{"compound": "LuGaGe", "space_group": "P-6m2", "system": "fixed NdGaGe cell", "method": "DFT-PBEsol", "density of states within about 0.2 eV of the Fermi level [states/eV per atom]": 0.483, "mean Fermi velocity [10⁵ m/s]": 6.061}
{"compound": "Ge2C", "space_group": "P3m1", "method": "DFT-r2SCAN", "density of states within about 0.2 eV of the Fermi level [states/eV per atom]": 0.141}
{"compound": "TiSeTe", "system": "ultrathin sheet, fixed HfSeTe cell", "method": "DFT-PBE", "remark": "doubtful", "density of states within about 0.2 eV of the Fermi level [states/eV per atom]": 0.252}
{"compound": "CsGaO2", "space_group": "P4/mmm", "system": "fixed TlGaO2 cell", "method": "rev-vdW-DF2", "density of states within about 0.2 eV of the Fermi level [states/eV per atom]": 0.219, "mean Fermi velocity [10⁵ m/s]": 2.911}
{"compound": "CoFe", "space_group": "P4/nmm", "measured": "CoFe (Pm-3m): ordered moment = 2.9 μB (for Fe)", "method": "DFT-r2SCAN", "density of states within about 0.2 eV of the Fermi level [states/eV per atom]": 0.653, "mean Fermi velocity [10⁵ m/s]": 4.382, "spin polarisation near the Fermi level [%]": -61.18, "largest spin moment on one atom [μB]": 2.788}
{"compound": "Ge2Mo3C3Sn2", "space_group": "P3m1", "method": "DFT-PBE", "density of states within about 0.2 eV of the Fermi level [states/eV per atom]": 0.521}
{"compound": "CoPd2Si6", "space_group": "P-3m1", "method": "DFT-PBEsol", "density of states within about 0.2 eV of the Fermi level [states/eV per atom]": 0.202}
{"compound": "TiNbAl6", "space_group": "C2/m", "system": "(100) plane strained biaxially by -1%", "method": "WC", "density of states within about 0.2 eV of the Fermi level [states/eV per atom]": 0.305}
{"compound": "Ga2Al2N3As", "space_group": "P3m1", "method": "SCAN", "remark": "doubtful: the average over energy may be far from the value at the Fermi level itself, and can even change the other way", "density of states within about 0.2 eV of the Fermi level [states/eV per atom]": 0.099}
{"compound": "SnTeO5", "space_group": "Amm2", "method": "DFT-PBEsol", "remark": "doubtful", "density of states within about 0.2 eV of the Fermi level [states/eV per atom]": 0.130}
{"compound": "Ru2FeSn", "space_group": "Fm-3m", "system": "+2.4% biaxial strain in the (001) plane", "measured": "unstrained Ru2FeSn (Fm-3m): ordered moment = 3.16 μB (for Fe, 15 K, neutron powder diffraction)", "method": "LAK", "density of states within about 0.2 eV of the Fermi level [states/eV per atom]": 0.415, "mean Fermi velocity [10⁵ m/s]": 5.217, "spin polarisation near the Fermi level [%]": -4.68, "largest spin moment on one atom [μB]": 3.375}
{"compound": "FeRhGe", "space_group": "P-62m", "system": "+6.75% shear strain between [11-20] and [1-100]", "method": "DFT-PBEsol", "density of states within about 0.2 eV of the Fermi level [states/eV per atom]": 0.713, "spin polarisation near the Fermi level [%]": -60.73, "largest spin moment on one atom [μB]": 2.691, "energy relative to the unstrained cell [meV/atom]": 10.22, "shear stress [GPa]": 3.457}